crystal; space group; case; theory; remark; result; experiment
Mg3CdZn2O6; P3m1; -; PBEsol; doubtful: two programs disagree under PBEsol; c-axis κ_lat at 300 K 3.721 W/(m·K); -
Hf3TiRu2Pt2Sb4; #5; -; PBEsol; -; "isotropic aggregate VP 4.633 km/s; shear sound speed (polycrystalline) 2.407 km/s; elastic Debye temperature θD 294.4 K"; -
AgCuZnGeTe4; #82; -; r²SCAN; -; "minimum optical phonon frequency ω_min at the Γ point (imaginary modes negative) 41.77 cm-1; directionally averaged lattice thermal conductivity κL at 300 K 3.256 W/(m·K); 300 K lattice thermal conductivity (LTC) transverse to the c axis 3.450 W/(m·K); c-axis κ_lat at 300 K 2.869 W/(m·K); directionally averaged lattice thermal conductivity at 300 K without isotope scattering 3.295 W/(m·K)"; -
YCuS2; P2/m; -; PET-OMAD-S (machine-learned potential); -; atomic volume 19.7 Å^3/atom; YCuS2 (Pnma): volume = 21.06 Å³/atom (diffraction)
Mg3Ir2RhSi3; P-62m; -; r²SCAN; doubtful; intrinsic resistivity at 300 K 42.2 μΩ·cm; -
HfTiHg; P4/nmm; on the lattice of HfTiAg; PET-OMAD-S (machine-learned potential); without LO-TO splitting; highest-frequency Γ mode without LO–TO splitting 263 cm-1; -
GaInAsSb; #156; biaxially strained by +1.5% in the (11-20) plane, cell otherwise fixed; LDA; -; "energy relative to the unstrained structure 5.254 meV atom⁻¹; average of the two in-plane principal stresses (tension taken as positive) 1.933 GPa"; -
In5GaP6; #21; -; PET-MAD-S 1.6 (machine-learned potential); -; atomic volume 24.7 Å^3/atom; -
GaAlBiSb; #9; -; r²SCAN; -; "average distance from Bi to its 4 nearest neighbors 2.745 Å; average distance from Sb to its 4 nearest neighbors 2.674 Å"; -
Ba2InBiO6; #225; -; PBEsol; -; minimum optical phonon frequency ω_min at the Γ point (imaginary modes negative) -131.5 cm-1; -
Sr3Al2As3P; #5; -; PBEsol; doubtful; static dielectric constant ε0 17.0; -
NiAg5; #65; biaxially strained by +1.5% in the (001) plane, cell otherwise fixed; MACE-MPA-0 (machine-learned potential); -; "energy relative to the unstrained structure 4.309 meV atom⁻¹; average of the two in-plane principal stresses (tension taken as positive) 2.611 GPa"; -
AlBAsSb; #25; [001] axis strained uniaxially by +1.5%; PBEsol; -; atomic volume 20.6 Å^3/atom; -
ordered ZrS1.5Te0.5; #156; -; r2SCAN+rVV10; -; atomic volume 25.2 Å^3/atom; -
NaHTe; #11; -; PBEsol; -; "average high-frequency dielectric constant 4.942; directionally averaged long-wavelength refractive index 2.223"; -
V4CrFe3; #5; -; PBEsol; -; "shear sound speed (polycrystalline) 3.699 km/s; elastic Debye temperature θD 546.7 K"; -